| compound | symmetry | case | method | remark | result | lab value |
|---|---|---|---|---|---|---|
| B20 AlPt | - | - | r2SCAN | - | density of states within about 0.2 eV of the Fermi level 0.197 states/eV per atom | - |
| (1 1 0) Ni₄PdPt₃ surface | P4mm | thickness t = 5.7 Å | r2SCAN | doubtful | surface energy 2.17 J/m² | - |
| V₂ZnO₄ | I4₁/amd | - | LDA | - | density of states within about 0.4 eV of the Fermi level 0.646 states/eV per atom; largest spin moment on one atom 1.419 μB | ordered moment = 0.65 μB (for V, 1.8 K, neutron powder diffraction) |
| Ga₂InTe₃ | - | neutral Te monovacancy (V_{Te}) (site 6 of 6) in a sheet, calculated in a cell of 36 atoms | PBEsol | - | ionization potential 5.14 eV | - |
| Co₈MoNb₂Ta | P4̄m2 | Hf substitutional on Nb (Hf_{Nb}), site fraction 1/4 | PBEsol | - | density of states within about 0.4 eV of the Fermi level 1.510 states/eV per atom; spin polarisation near the Fermi level -4.98 %; largest spin moment on one atom 0.233 μB | - |
| (1 0 0) CoFeTa₄ surface | I422 | thickness t = 6.0 Å | r2SCAN | - | density of states within about 0.2 eV of the Fermi level 1.080 states/eV per atom | - |
| MnLiNaBr₄ | I4̄ | - | r2SCAN | - | bulk modulus 8 GPa | - |
| AlMn | - | (100)-oriented film, with a thickness of about 8 Å, orientation given in the ordered crystal's own axes | MS-PBEl | - | density of states within about 0.2 eV of the Fermi level 0.577 states/eV per atom; spin polarisation near the Fermi level -32.66 %; largest spin moment on one atom 3.132 μB | - |
| (0 1 0) NiGeP₃ surface | Cc | thickness t = 21.1 Å | PBEsol | - | density of states within about 0.2 eV of the Fermi level 0.292 states/eV per atom | - |
| ScAu3 | Pmmn | - | HSE06 | - | density of states within about 0.2 eV of the Fermi level 0.315 states/eV per atom | - |
| Mo₅S₆Se₄ | Cm | atomically thin sheet, 1 ML | HSE06+D3(BJ) | - | ionization potential 6.07 eV | - |
| Au₃Y₂Si | Pmm2 | - | SOGGA | - | density of states within about 0.4 eV of the Fermi level 0.475 states/eV per atom | - |